DFT results

hexagonal TiS [P-6m2, No. 187] by DFT-r2SCAN -> average volume per atom 14.8 Å^3/atom; vs observed: TiS (R-3m): volume 14.86 Å³/atom (diffraction)